{"formula": "ordered K1.5Na0.5AgH3", "sg": "P-3m1", "xc": "r²SCAN", "DOS effective mass md* of the conduction band [m_e]": 0.86, "effective density of states for electrons at room temperature [cm^-3]": 2e+19, "E_CB2 − E_CB1 [eV]": 1.86, "mh [m_e]": 1.8, "density of states effective mass of holes [m_e]": 8.6, "effective density of states in the valence band at room temperature [cm^-3]": 6.4e+20}
{"formula": "Li2GeO3", "sg": "Cmc21", "measured": "optical gap = 6.0 eV", "xc": "r²SCAN", "bandgap (r2SCAN, SOC not included) [eV]": 4.48}
{"formula": "SnPt9Sb2", "sg": "P2/m", "xc": "r²SCAN", "optical reflectivity R at 450 nm [%]": 58, "optical reflectivity R at 550 nm [%]": 60, "optical reflectivity R at 633 nm [%]": 58, "optical reflectivity R at 650 nm [%]": 57}
{"formula": "Nb6SbTe", "sg": "Pm-3", "xc": "r²SCAN", "Vzz at the Nb nucleus [×10²¹ V/m²]": 2.15, "(Vxx − Vyy)/Vzz at the Nb site": 0.97, "Nb NQCC (absolute value) [MHz]": 16.6, "max. NQR freq. (Nb) [MHz]": 2.54, "Vzz at the Sb nucleus [×10²¹ V/m²]": 0.00, "Vzz at the Te nucleus [×10²¹ V/m²]": 0.00}
{"formula": "Lu2O3", "sg": "R-3c", "measured": "Lu2O3 (cubic, Ia-3): band gap = 5.8 eV", "xc": "HSE", "calculated band gap [eV]": 5.9}
{"formula": "NaFeTe2O6", "sg": "Pbca", "xc": "r²SCAN+U", "heat of formation [eV atom⁻¹]": -1.5}
{"formula": "La5Ga4", "sg": "C2/m", "xc": "r²SCAN", "lanthanum 5d density of states at the Fermi energy per eV per lanthanum atom": 0.88, "lanthanum 4f density of states at the Fermi energy per eV per lanthanum atom": 0.081, "gallium 4s density of states at the Fermi energy per eV per gallium atom": 0.021, "gallium 4p density of states at the Fermi energy per eV per gallium atom": 0.37}
{"formula": "Al2IrSr", "sg": "R-3m", "xc": "r²SCAN", "calculated band gap in the presence of spin-orbit coupling [eV]": 0.00}
{"formula": "TaCuF6", "sg": "R-3", "xc": "r²SCAN", "Pugh's ductility index (B/G)": 1.79, "longitudinal elastic wave velocity (vl) [km s⁻¹]": 2.30, "transverse elastic wave velocity vt [km s⁻¹]": 1.30, "average sound speed v_avg [km s⁻¹]": 1.45, "ΘD [K]": 179, "κ_min [W m⁻¹ K⁻¹]": 0.47}
{"formula": "SmPrNBr3", "sg": "C2/m", "xc": "r²SCAN+rVV10", "remark": "4f levels left out", "energy above the convex hull [meV/atom]": 10, "ρ [g cm⁻³]": 5.52}
{"formula": "Zn3Ni2Sr2", "sg": "C2/m", "xc": "r²SCAN", "imaginary part of the dielectric constant due to interband transitions at 3 eV": 9.6, "imaginary part of the dielectric constant due to interband transitions at 5 eV": 4.1}
{"formula": "Ho5In3", "sg": "P63/mcm", "xc": "r²SCAN", "heat of formation [eV atom⁻¹]": -0.5}
{"formula": "Cr2Ni3Pt4", "sg": "C2/m", "xc": "r²SCAN", "Drude plasma energy ħΩ_p [eV]": 2.67, "Fermi velocity vF (rms) [×10⁵ m/s]": 2.04, "electrical resistivity times electron MFP [×10⁻¹⁶ Ω m²]": 15.4, "lowest plasma frequency ωp [eV]": 2.26, "largest intraband plasma frequency [eV]": 3.25, "resistivity–mean free path product along the best axis [×10⁻¹⁶ Ω m²]": 11.7}
{"formula": "Ga6ZnLa", "sg": "P4/mmm", "xc": "r²SCAN", "volume [A^3/atom]": 19}
{"formula": "C28H22Cl4N2Pt", "sg": "P-1", "xc": "r²SCAN+rVV10", "Vzz at the N nucleus [×10²¹ V/m²]": -1.57, "(Vxx − Vyy)/Vzz at the N site": 0.16, "N NQCC (absolute value) [MHz]": 0.778, "max. NQR freq. (N) [MHz]": 0.614}
{"formula": "Tm2SrO4", "sg": "Pnma", "xc": "r²SCAN", "heat of formation [eV atom⁻¹]": -3.7}